DFT results

Within r2SCAN, LaThPS3 [Pc] is found to have an average volume per atom of 23.0 Å3/atom.

Within HSE06, Sr2MgH6 [P-3m1] is found to have a computed band gap of 3.72 eV.

TiTaNb [Pnma] was studied in r2SCAN, where its density equals 10.04 g cm⁻³, its formation energy with respect to competing phases equals 48 meV/atom, its cohesive energy E_c equals 6.31 eV per atom and its density of states at the Fermi energy equals 1.42 per eV per atom.

KCaF3 [R3c] was studied in r2SCAN0, where its net magnetization equals 0.00 μB/atom.

Within r2SCAN+D3, Nb2CCl2 [R-3m] is found to have an average volume per atom of 16.7 Å3/atom.

Within r2SCAN, AgAuF4 [I4/mcm] is found to have a density of 7.17 g cm⁻³, a formation energy with respect to competing phases of -87 meV/atom and a cohesive energy E_c of 2.93 eV per atom.

ScAg2In [Fm-3m] was studied in r2SCAN, where its E_form equals -0.34 eV per atom.

Within r2SCAN, RbCdBrCl2 [Imma] is found to have a density of 3.92 g cm⁻³, a formation energy with respect to competing phases of 21 meV/atom and a cohesive energy E_c of 2.80 eV per atom.

Bi2NiFeO6 [Pc] was studied in r2SCAN+U, where its net magnetization equals 0.00 μB/atom.

Within r2SCAN, Li [P63/mmc] is found to have an average volume per atom of 22.4 Å3/atom. Experiment gives Li (Im-3m) a volume of 21.61 Å³/atom (293 K, diffraction).

Within r2SCAN, Sn(SeO3)2 [P21/c] is found to have an average volume per atom of 15.0 Å3/atom.

Within HSE06, NaSnBi [P63mc] is found to have a net magnetization of 0.00 μB/atom.

Within r2SCAN, Rh3Si2 [P-3m1] is found to have a density of 8.79 g cm⁻³, a formation energy with respect to competing phases of -69 meV/atom, a cohesive energy E_c of 5.99 eV per atom and a density of states at the Fermi energy of 0.23 per eV per atom.

ScPt [Cmcm] was studied in PBE, where its density equals 10.55 g cm⁻³, its cohesive energy E_c equals 6.02 eV per atom and its density of states at the Fermi energy equals 0.78 per eV per atom.

Within r2SCAN+U, CoRu2O6 [P-31m] is found to have an average volume per atom of 10.7 Å3/atom.

Within r2SCAN linear response, Monte Carlo, Co8N [Fm-3m] (transition: Curie) is found to have a Curie point from linear-response theory of 1418 K.

Within an optimally tuned hybrid (PBE-based), calciborite (CaB2O4) is found to have a computed lowest direct band gap minus fundamental band gap from the optimally tuned hybrid of 0.00 eV, a tuned short-range Hartree–Fock exchange fraction of 35.9 % and a spread of the Wannier function used for tuning of 0.85 Å².

Ba2Hf3O8 [Cmmm] was studied in PBE, where its density equals 8.22 g cm⁻³, its formation energy with respect to competing phases equals 47 meV/atom and its cohesive energy E_c equals 7.00 eV per atom.

La2ZnNiO5 [P2/m] was studied in r2SCAN+U, where its E_form equals -2.67 eV per atom.

AgHgSBr [Pmma] was studied in r2SCAN+rVV10, where its average volume per atom equals 26.1 Å3/atom. When it is measured, the volume is 26.49 Å³/atom (diffraction).

Within r2SCAN, BaZn2Sn2 [P4/nmm] is found to have a density of 6.56 g cm⁻³, a formation energy with respect to competing phases of -21 meV/atom, a cohesive energy E_c of 2.77 eV per atom and a density of states at the Fermi energy of 0.25 per eV per atom. When it is measured, the density is 6.63 g/cm³ (CaBe2Ge2 type, measured density).

Mn2Fe2Co [P4/nmm] was studied in r2SCAN, where its average volume per atom equals 12.2 Å3/atom.

defect pyrochlore PbIrO3 was studied in PBE, where its average volume per atom equals 13.9 Å3/atom.

Within r2SCAN, ZrPdGe [Pnma] is found to have a density of 8.73 g cm⁻³, a formation energy with respect to competing phases of -150 meV/atom, a cohesive energy E_c of 5.51 eV per atom and a density of states at the Fermi energy of 0.06 per eV per atom.

KCuF6 [R-3] was studied in r2SCAN, where its density equals 3.36 g cm⁻³ and its cohesive energy E_c equals 2.88 eV per atom.

AgI [P63/mmc] was studied in r2SCAN+D4, where its E_form equals -0.16 eV per atom. Experimentally, AgI (phase not stated) has a formation enthalpy of -61.84 kJ/mol, or -0.3205 eV/atom (298 K).

CrV5O6 [P-1] was studied in r2SCAN+U, where its computed minimum direct band gap equals 1.28 eV.

Within r2SCAN+U, Ba8Co8O23 [Cm] (remark: the magnetic order is undecided) is found to have a maximum atomic magnetic moment μ_max of 2.89 Bohr magnetons, a saturation magnetisation μ_0M_s of 0.00 T and an energy of the lowest non-ferromagnetic order relative to the ferromagnetic state of -1 meV per magnetic atom.

RbFeS2 [C2/c] was studied in PBE, where its computed band gap equals 0.64 eV.

SrBi3O4Cl3 [I4mm] was studied in HSE06+D3, where its computed minimum direct band gap equals 2.31 eV, its density equals 7.35 g cm⁻³ and its formation energy with respect to competing phases equals 22 meV/atom.

Within r2SCAN+rVV10, scacchite (MnCl2) [R-3m] is found to have an average volume per atom of 22.5 Å3/atom.

Within r2SCAN, Mn3Fe2Se6 [P-3m1] is found to have an E_form of -0.65 eV per atom.